Calculated properties

compound	symmetry	system	theory	result	measured
cubic diamond (C)	-	-	r2SCAN+D3(BJ)-ATM	average volume per atom 5.6 Å³ per atom	volume 5.67 Å³/atom (323 K, diffraction)
Mg₃Zn₂O₅ (magnesium zinc oxide)	C2/m	+1.5% strain applied along the [001] axis	PBEsol	strain energy per atom 1.801 meV/atom; uniaxial stress (tension positive) 4.296 GPa	-
zinc-blende InP	F-43m	-	PBE	average volume per atom 26.4 Å³ per atom	volume 25.03 Å³/atom (diffraction)
GeSnO4	Cmmm	-	PBEsol	average volume per atom 10.8 Å³ per atom	-
wurtzite AlSb	-	biaxial ε∥ = +1%, (112̄0) plane	PBEsol	average volume per atom 29.7 Å³ per atom	unstrained AlSb (F-43m): volume 28.86 Å³/atom (diffraction)
Cd₅ZnS₅Se	P2	-	SevenNet-l3i5 (machine-learned potential)	average volume per atom 25.7 Å³ per atom	-
Ga3AlPAs3	Amm2	-	LDA	orientationally averaged effective hole mass (harmonic average) 0.145 mₑ	-
Rb₅Ag₃ intermetallic	P3m1	fixed K₅Ag₃ cell	PBE	DOS within ~0.2 eV of EF 0.528 states/eV per atom	-